monoclinic BaPbCdO2Cl2 (Cm) by PBEsol -> volume 22.4 Å³ per atom
trigonal BaSn2 (P-3m1) by GAM -> computed band gap 0.00 eV
cubic HfAuCu4 (F-43m), +2% biaxial strain in the (001) plane, other dimensions held by optB88-vdW -> computed band gap 0.00 eV
monoclinic Ag10InSn (C2/m), -3% biaxial strain in the (001) plane by PET-OMat-S (machine-learned potential) (remark: without LO-TO splitting) -> highest zone-center phonon frequency 156 cm⁻¹
tetragonal Hf3CO2 (I4/mmm) by WC (remark: doubtful: it includes the strain energy of another functional's geometry) -> formation energy -1.89 eV per atom
SrLiBi (I41md) by HISS -> computed smallest direct gap 1.199 eV, hole mass (harmonic mean over directions) 0.575 m_e
MgO (R3m) by PBEsol -> volume 11.9 Å³ per atom [experiment: MgO (Fm-3m): volume 9.35 Å³/atom (300 K, diffraction)]
rhombohedral CS2 (R-3c), at 8 GPa by PET-MAD-S 1.6+D3(BJ) (machine-learned potential) -> volume 17.8 Å³ per atom
hexagonal TiAg2 (P6/mmm) by PBEsol -> resistivity times mean free path, ρλ (mean over directions) 9.734 10⁻¹⁶ Ω m², resistivity times mean free path, ρλ (in the basal plane) 11.89 10⁻¹⁶ Ω m², resistivity times mean free path, ρλ (along c) 7.146 10⁻¹⁶ Ω m², Poisson's ratio (Hill average) 0.352, longitudinal speed of sound in a polycrystal 4.613 km/s, transverse speed of sound in a polycrystal 2.206 km/s
Ba2NBr (R-3m) by sX-LDA -> computed smallest direct gap 1.535 eV
tetragonal CsCl2 (I4/mmm) by r2SCAN (remark: without LO-TO splitting) -> highest zone-center phonon frequency 340 cm⁻¹
tetragonal PdAuZn (I4mm), +2.25% biaxial strain in the (001) plane, other dimensions held by PBEsol -> lowest optical phonon at the zone centre (negative if imaginary) 86.88 cm⁻¹
orthorhombic LaTaO4 by PBEsol -> volume 13.5 Å³ per atom [experiment: volume 13.72 Å³/atom (diffraction)]
monoclinic Sn5CdSe6 (C2/m) by SCAN+rVV10 (remark: doubtful: it includes the strain energy of another functional's geometry) -> formation energy -0.40 eV per atom
tetragonal Ti2ZnGe (I4/mmm) by PBEsol -> computed band gap 0.00 eV
monoclinic VF2Cl2 (P2/c) by rVV10 -> net magnetic moment 0.20 μB per atom
tetragonal Ti6Ga2C (P4/mmm) by LDA -> density of states within about 0.2 eV of the Fermi level 1.052 states/eV per atom
tetragonal BaMgPF (P4/nmm) by HSE06 -> computed smallest direct gap 2.480 eV
tetragonal ordered MgGe0.5Si0.5N2 (I-4) by MACE-MPA-0+D3(BJ) (machine-learned potential) -> bulk modulus 166 GPa
hexagonal FeB2 (P6/mmm) by PBEsol -> net magnetic moment 0.22 μB per atom
LaFBr2 (P63/mmc) by DSH -> computed band gap 6.45 eV
trigonal HfSn3SSe7 (P3m1), +2.4% biaxial strain in the (0001) plane by HSE06+D3(BJ) -> computed smallest direct gap 1.493 eV, energy relative to the unstrained cell 11.96 meV/atom, mean in-plane stress, positive in tension 3.193 GPa
orthorhombic Ge3C (Imm2) by LDA -> transverse speed of sound in a polycrystal 2.704 km/s, elastic Debye temperature 354.3 K
tetragonal Ba2ScTaO6 (P4/mmm) by HSE06 -> lattice constant a 5.841 Å, lattice constant c 4.097 Å, density 7.088 g/cm³, mean distance to the nearest neighbour 2.181 Å